Calculated properties

EAM (force field) run on FePdNi (space group Imm2), uniaxially strained by -2% along [010] finished: cell volume per atom = 12.6 Å³ per atom
MACE-MPA-0 (machine-learned potential) run on C15 ZrFe2 finished: cell volume per atom = 14.7 Å³ per atom; vs measured: volume = 14.83 Å³/atom (diffraction)
PET-OMat-S+D3(BJ) (machine-learned potential) run on SnO2 (space group Fd-3m) finished: cell volume per atom = 29.3 Å³ per atom; vs measured: SnO2 (P42/mnm): volume = 11.92 Å³/atom (diffraction)
PET-OMat-S (machine-learned potential) run on ordered In0.6Ga0.4N (space group Cm), uniaxially strained by -0.75% along [010] finished: cell volume per atom = 14.2 Å³ per atom